Calculated properties

formula  symmetry  case  functional  remark  mean atomic volume [A^3/atom]  observed
Cs2Li4PSb  Pmm2  -  HSE06 hybrid DFT  -  28  -
Hf1 Si2 Zr1  Amm2  -  DFT (PBEsol)  -  17  -
Ag2 Al2 Sr1  I4/mmm  -  PET-MAD-S 1.6 (machine-learned potential)  -  22  -
Ca1 Ga2 Ru1  P4/mmm  -  optB88-vdW  -  18  -
RbKAu2SeS  Amm2  -  DFT-LDA  -  27  -
O8 Sn3 Ti1  C222  -  rigid-ion Morse (force field)  -  13  -
Cl3 F1  Cmc2_1  -  rVV10  -  23  -
awaruite (Ni3Fe)  -  uniaxially strained by -2% along [110]  DFT (PBEsol)  -  11  unstrained Ni3Fe (Pm-3m): volume 11.14 Å³/atom (diffraction)
ZrNbRu2  Fm-3m  -  HSE06 hybrid DFT  -  16  -
Cd1 Hg2 S1 Te3 Zn1  Amm2  -  DFT (PBEsol)  -  30  -
Al3 Ga4 P7  R3m  -  r2SCAN meta-GGA  -  20  -
Al1 B1 Ga1 P3  Imm2  -  HSE06 hybrid DFT  -  17  -
Bi1 Mg2 P3 Si2  C2  -  PET-OMat-S (machine-learned potential)  -  24  -
S4 V1 Y1  P-1  at a pressure of 2 GPa  BEEF-vdW  -  24  -
Cr1 Hf2 N3  Immm  (001) in-plane biaxial strain of -0.75%  HSE06 hybrid DFT  -  11  -
Al1 N1  F-43m  uniaxially strained by -1% along [110]  HSE06 hybrid DFT  -  10  unstrained Al1 N1 (P63mc): volume 10.43 Å³/atom (diffraction)
Co1 Pt7  Fm-3m  -  EAM (force field)  -  14  -
Ge1 Zn5  C2/m  -  PET-OMat-S (machine-learned potential)  -  16  -
α-PbO2-type GeO2  Pbcn  +1.5% biaxial strain in the (001) plane  rigid-ion Morse (force field)  -  10  unstrained GeO2 (P42/mnm): volume 9.26 Å³/atom (diffraction)
BeLiVO4  I-4  -  r²SCAN-L  -  11  -
Ag1 Ba1 Ca3 Zn1  Imm2  -  PET-OMAD-S (machine-learned potential)  -  32  -
Be4 O3 S1  Amm2  (001) in-plane biaxial strain of +2%  r2SCAN meta-GGA  -  9  -
Ba2LiAuAs2  P-6m2  +2% biaxial strain in the (10-10) plane  HSE06 hybrid DFT  -  28  -
Al1 Au1 Se2  P2/c  -  HSE06 hybrid DFT  -  22  -
Sn3S2Se4  P-3m1  +3% biaxial strain in the (0001) plane  rVV10  doubtful: it relaxed to a cell whose proportions differ from the given one's by over 8%  26  -
Cu5 Ga1  Cmmm  (001) in-plane biaxial strain of +1%  DFT (PBEsol)  -  12  -
N3 P3 Rb2  Fmmm  -  DFT (PBEsol)  -  24  -
Ba1 Sr1 Zn4  Immm  -  r²SCAN+rVV10  -  26  -
Ag1 O2 Sc1  R-3m  -  r2SCAN meta-GGA  -  17  -
Si1 W1 Zr1  Fmmm  -  r²SCAN+SOC  -  16  -
C1 F1 O3 Y1  P-62m  -  DFT-LDA  -  10  -
As3 Ca2 Ge2 P1  C2  -  B3PW91  -  25  -